[PBE+D3] trigonal Zn2HgSeTe2 (space group P3m1), neutral missing Zn atom (next to 3 Se and 1 Te), 24-atom host supercell, chemical potentials taken from the elemental phases (remark: doubtful: it includes the strain energy of another functional's geometry): energy of formation = 1.76 eV
[PBE0@PBE] M'-YTaO4 (space group P2/c), W at the Ta position, 1 out of 4: calculated largest energy gap near the Fermi level = 3.438 eV, calculated highest occupied to lowest unoccupied eigenvalue gap = 2.260 eV, total spin magnetic moment of the cell = 1 Bohr magnetons, largest atomic spin magnetic moment = 0.661 Bohr magnetons [measured: undoped YTaO4 (P2/c): band gap = 5.1 eV (powder, absorption edge and luminescence excitation)]
[SCAN] monoclinic NaBS2(110) surface (space group P21/c), 8.5 Å thick: E_vac − E_CBM = 2.93 eV
[DFT-LDA] NiAs-type MoN(10-10) surface, 7.5 Å thick: WF = 4.42 eV [measured: MoN (phase not stated): work function = 5.33 eV (capacitor top electrode material)]
[DFT (PBE)] orthorhombic Zr2GaBi (space group Amm2): mean density of states in a window of roughly ±0.2 eV centred on EF = 0.363 states/eV per atom, mean Fermi velocity ⟨vF⟩ = 3.733 10⁵ m/s
[r²SCAN+D3(BJ)] rhombohedral Hf3S5Se (space group R3), two-dimensional crystal, 1-layer-thick film: VBM depth below vacuum = 6.54 eV
[MACE-MPA-0 (machine-learned potential)] tetragonal BaSr3Zr2Sn2O12 (space group I4mm): average volume per atom = 14.5 Å^3/atom
[DFT (PBE)] CuSi2P3 (space group P3m1), Ge substituting for P (next to 4 Si), 1 in 12: a-axis length = 3.751 Å, unit-cell parameter c = 9.230 Å, average distance from the dopant site to its 4 nearest neighbors = 2.383 Å, ΔV_atom/V_atom = 1.408 %